First-principles data

compound; space group; system; theory; remark; result; expt.
Ge5Si3; #6; (001) in-plane biaxial strain of +2.4%; r2SCAN; -; calculated smallest direct gap 0.344 eV; -
beryllium zinc sulfide BeZnS2; #31; -; LDA; -; calculated smallest direct gap 2.704 eV; -
cesium silver iridium chloride Cs2AgIrCl6; #164; -; HSE06; -; calculated smallest direct gap 3.451 eV; -
MgCaSrTeO6; #8; -; HSEsol+SOC; -; calculated smallest direct gap 5.178 eV; -
sodium lead tin chloride Na2PbSnCl6; #146; uniaxial [0001] strain of -3%, laterally clamped; HSE06; -; calculated smallest direct gap 4.444 eV; -
fergusonite NbLuO4; -; (001) in-plane biaxial strain of +1%; PBEsol0+SOC; -; "calculated smallest direct gap 6.154 eV; energy relative to the unstrained cell 1.743 meV/atom; mean in-plane stress, positive in tension 2.364 GPa"; -
Cs2CdGeCl6; Fm-3m; -; r2SCAN; -; calculated smallest direct gap 2.929 eV; -
monoclinic Cu2SiS3; #9; (001) in-plane biaxial strain of +3%; PBEsol; -; calculated smallest direct gap 1.047 eV; unstrained Cu2SiS3 (Cc): band gap 2.56 eV (powder)
SeO2; #43; -; HSE06; doubtful: two programs disagree under PBEsol; calculated smallest direct gap 4.859 eV; -
ThTeF2; #59; uniaxial [001] strain of -2.4%, laterally clamped; HSE06; -; "calculated smallest direct gap 2.174 eV; energy relative to the unstrained cell 4.858 meV/atom; uniaxial stress, positive in tension -3.414 GPa"; -
Ge3Si6C; #8; +1.5% axial strain in the [001] direction; HISS; -; "calculated smallest direct gap 1.254 eV; energy relative to the unstrained cell 2.946 meV/atom; uniaxial stress, positive in tension 3.394 GPa"; -
SnSrSeO6; #149; -; HSE06; -; "calculated smallest direct gap 4.465 eV; shear modulus (Hill average) 51.69 GPa; Young's modulus (Hill average) 133.5 GPa; elastic constant C11 247.8 GPa; elastic constant C12 116.8 GPa; elastic constant C13 50.92 GPa"; -
TeS2; #166; +3.6% axial strain in the [11-20] direction; HSE06+D3; -; "calculated smallest direct gap 0.983 eV; energy relative to the unstrained cell 8.887 meV/atom; uniaxial stress, positive in tension 3.069 GPa"; -
scheelite NbLaO4; -; -1.5% axial strain in the [001] direction; HSE06; -; calculated smallest direct gap 5.814 eV; unstrained NbLaO4 (monoclinic fergusonite, C2/c): band gap 4.35 eV (powder, UV-vis diffuse reflectance)
cesium silver magnesium telluride CsAgMgTe2; #119; -; HSE06; -; calculated smallest direct gap 2.479 eV; -
magnesium zinc oxide Mg3ZnO4; #65; -; r²SCAN0; -; calculated smallest direct gap 6.602 eV; -
CdPb5S5Se; #156; +1% axial strain in the [0001] direction; PBEsol; -; calculated smallest direct gap 0.351 eV; -
half-Heusler NiZrGe; #216; -; HSE06; -; "calculated smallest direct gap 1.433 eV; hole mass (harmonic mean over directions) 0.486 m_e; shear modulus (Hill average) 90.80 GPa; Young's modulus (Hill average) 227.3 GPa; elastic constant C11 270.5 GPa; elastic constant C12 93.51 GPa"; -
CdIn2S4; I-42m; on the lattice of CdIn2Se4; r2SCAN; -; calculated smallest direct gap 1.584 eV; unstrained CdIn2S4 (Fd-3m): smallest direct gap 2.62 eV (300 K, absorption)
CdSr2AsSb; #36; (010) in-plane biaxial strain of +1.5%, no out-of-plane cell relaxation; DD-r²SCANH; -; calculated smallest direct gap 1.092 eV; -
lead cadmium telluride Pb4CdTe5; #87; -; N12-SX; -; calculated smallest direct gap 1.527 eV; -
ZnSiN2; #122; (001) in-plane biaxial strain of +0.5%; DD-r²SCANH; -; calculated smallest direct gap 5.356 eV; -
gallium niobium oxide GaNbO4; #30; -; HISS; -; calculated smallest direct gap 5.783 eV; -
Zn3CdS3Te; #156; under 0.5 GPa pressure; AM05; -; calculated smallest direct gap 0.234 eV; -